Simulation summary

According to HSE, tin (Cmcm) (+1.5% biaxial strain in the (001) plane) has a volume of 38.7 Å³/atom. In the lab, unstrained Sn (I41/amd) shows a volume of 27.05 Å³/atom (diffraction). At the PET-OMAD-S (machine-learned potential) level, LiAgCu₄Ga₂S₈ (Amm2) (-2% biaxial strain in the (010) plane) shows a volume of 18.1 Å³/atom. According to GGA-PBEsol, Fe₅Pt₄Ni (Pmmm) (+1.2% biaxial strain in the (001) plane) has a longest distance from Ni to its first shell of neighbours of 2.695 Å and a strain normal to the (001) plane of -0.691 %. At the GGA-PBEsol level, Cs₄RbAuO₂Te (P4/mmm) (on the lattice of Cs4RbAuO2Se) (remark: doubtful) shows a hole mass (harmonic mean over directions) of 1.554 m_e. At the r²SCAN level, Bi₂Ge₃O₉ (P6₃/m) (+1.5% biaxial strain in the (0001) plane, other dimensions held) shows an energy relative to the unstrained cell of 1.962 meV/atom and a mean in-plane stress, positive in tension of 1.771 GPa. According to PET-OMat-S (machine-learned potential), Sr₂AuCuP₂ (P6̄m2) (on the lattice of Sr2NiCuP2) has a shear modulus (Hill average) of 48.08 GPa, a Young's modulus (Hill average) of 123.8 GPa, an elastic constant C11 of 193.5 GPa, an elastic constant C12 of 82.33 GPa, an elastic constant C13 of 57.69 GPa and an elastic constant C33 of 121.7 GPa. At the rMS-RPBEl level, Co2PtNi (Pmma) (at 8 GPa) shows a magnetic moment of 1.16 μB/atom. At the MACE-MPA-0 (machine-learned potential) level, TiMoCo₄Ag₂ (P4̄m2) shows a volume of 13.6 Å³/atom. At the GGA-PBEsol level, strontium hexaboride (Pm3̄m) (-2.25% uniaxial strain along [110]) shows a volume of 10.3 Å³/atom. At the LDA level, CaFe₅ (P6/mmm) shows a density of states within about 0.2 eV of the Fermi level of 1.133 states/eV per atom, a spin polarisation near the Fermi level of -29.56 % and a largest spin moment on one atom of 2.357 μB. According to TPSS, MoIr2 (P6/mmm) (on the lattice of MoNi2) has a density of states within about 0.2 eV of the Fermi level of 0.684 states/eV per atom. At the rVV10 level, NbMn2Te6 (C2/m) (on the lattice of NbTi2Te6) shows a mean distance to the nearest neighbour of 2.712 Å and a mean distance from the Mn site to its 6 nearest neighbours of 2.710 Å.